* Pb4ZrO6 in R-3c: SevenNet-l3i5 (machine-learned potential) volume 17.1 Å³/atom
* CoAl in R-3m, spins ferromagnetic: BLYP density of states within about 0.4 eV of the Fermi level 0.882 states/eV per atom, spin polarisation near the Fermi level -42.47 %, largest spin moment on one atom 0.802 μB
* MgCdZn4O6 in P3m1, +1.5% uniaxial strain along [1-100], other dimensions held: DFT (LDA) (remark: doubtful: the gap is so narrow that the bands may be inverted) electron effective mass 0.13 m_e
* InGa2AlSb4 in Pmm2: DFT-r2SCAN hole mass (harmonic mean over directions) 0.096 m_e
* monoclinic TaWSi4 in C2/m: SevenNet-l3i5 (machine-learned potential) volume 14.2 Å³/atom
* MoSeTe, 2D sheet, +1.5% uniaxial strain along a shortest lattice vector: Stillinger-Weber (force field) energy relative to the unstrained cell 2.095 meV/atom, uniaxial stress, positive in tension 1.302 N/m
* SrHg2PAs in P4mm: DFT-r2SCAN volume 28.2 Å³/atom
* tetragonal PbBr2 in P42/mnm: HSE06@PBE calculated band gap 3.23 eV [lab value: PbBr2 (Pnma): band gap = 4.23 eV (from exciton spectrum)]
* alpha-LiAlO2 in R-3m, +1.5% biaxial strain in the (0001) plane: DFT-PBE hole mass (harmonic mean over directions) 1.771 m_e
* LiNiP in P4/nmm, on the lattice of LiBeP: rSCAN density of states within about 0.2 eV of the Fermi level 0.688 states/eV per atom
* orthorhombic NaSi2N3 in Cmc21, -2.4% uniaxial strain along [010]: DFT-PBEsol volume 10.5 Å³/atom [lab value: unstrained NaSi2N3 (Cmc21): volume = 10.59 Å³/atom (293 K, diffraction)]
* orthorhombic HfF2I2 in Cmmm, at 0.5 GPa: DFT (LDA) hole mass (harmonic mean over directions) 0.680 m_e